Compound & Symmetry & System & Method & Remark & Result & experimental value \\
\hline
OsGe2 & C2/m & - & DFT (r2SCAN) & - & E_f -0.06 eV per atom & - \\
Sr4V2O21Se6 & Fdd2 & - & PBE+D3 & - & calculated band-gap energy 2.65 eV & band gap = 2.66 eV (powder, UV-vis diffuse reflectance) \\
L12 In3Tm & - & - & vdW-DF3-opt2 & - & E_f -0.39 eV per atom & - \\
LaCuOS & P4/nmm & - & revTPSS & - & calculated lowest direct bandgap 1.66 eV & band gap = 3.14 eV (tetragonal, direct) \\
strontium thiogallate & Fddd & - & HSEsol & of the electrons alone, at long wavelengths & optical index n 2.20; birefringence Δn 0.209 & - \\
benitoite-type TiBaSi3O9 & - & - & PBE0 & - & orientation-averaged shear modulus G 62.7 GPa; isotropic Young's modulus 160 GPa; ν (polycrystalline) 0.277; elastic tensor component C11 196 GPa; elastic tensor component C12 67.3 GPa; elastic tensor component C13 82.7 GPa & - \\
lithium metasilicate & Cmc2_1 & - & r2SCAN+D4 & - & cell length a 9.319 Å; unit cell dimension b 5.342 Å; c-axis length 4.650 Å & a = 9.36, b = 5.395, c = 4.675 Å (diffraction, on the paper's own axes) \\
Cu3Ba2NaS5 & C2/m & - & r2SCAN+D3 & - & calculated band-gap energy 0.58 eV & - \\
lutetium nickel borocarbide & I4/mmm & - & optB88-vdW & - & bulk modulus 190 GPa & - \\
rock-salt tin telluride & Fm-3m & - & revPBE+D3 & - & E_f -0.28 eV per atom & formation enthalpy = -60.7 kJ/mol (298 K) \\
C15b Ni5Zr & - & - & revTPSS & - & cell length a 6.607 Å & a = 6.702 Å (C15b) \\
hcp ruthenium & P6_3/mmc & - & HSEsol & - & cell length a 2.666 Å; c-axis length 4.207 Å & a = 2.706 Å (hexagonal close-packed) \\
orthorhombic perovskite terbium scandate & - & - & PBE+D3 & - & mean atomic volume 12.3 Å³ per atom & volume = 12.39 Å³/atom (diffraction) \\
full-Heusler SnHfNi2 & - & - & rev-vdW-DF2 & - & E_f -0.51 eV per atom & - \\
stibnite Sb2S3 & Pnma & - & r2SCAN+D3 & - & ε_inf 11.2 & electronic permittivity = 7.2 (in the basal plane, 320 K, infrared reflectance) \\
cubic MnKCs2F6 & - & - & vdW-DF-cx & - & magnetic moment 0.40 μ_B/atom & - \\
Heusler TiCo2Si & - & - & MS2 & - & cell length a 5.712 Å & a = 5.733 Å (L2_1 Heusler, 300 K) \\
B2 AlSc & - & - & vdW-DF3-opt2 & - & E_f -0.47 eV per atom & - \\
cesium carbonate & P2_1/c & - & HSEsol & - & E_f -1.84 eV per atom & formation enthalpy = -271.88 kcal/mol (298 K) \\
scheelite-type CaMoO4 & I41/a & - & r2SCAN0 & - & calculated band-gap energy 6.15 eV & band gap = 4.5 eV (tetragonal scheelite, single crystal, optical absorption) \\
cotunnite-type SnCl2 & Pnma & - & RPBE & it relaxed far from the starting structure & E_f -1.01 eV per atom & formation enthalpy = -325.1 kJ/mol (298 K) \\
CdYCsSe3 & Cmcm & on the r2SCAN+rVV10 structure & an optimally tuned hybrid with spin-orbit coupling & - & calculated lowest direct bandgap 3.77 eV & optical gap = 2.54 eV (for light along the 11.1 Å axis, at an unstated temperature, by optical absorption, on a single crystal) \\
Ga4Pb4GeS12 & P-42_1c & - & r2SCAN+D4 & - & E_f -0.74 eV per atom & - \\
VAgRb2S4 & Fddd & - & vdW-DF-cx & - & mean atomic volume 27.3 Å³ per atom & volume = 28.16 Å³/atom (diffraction) \\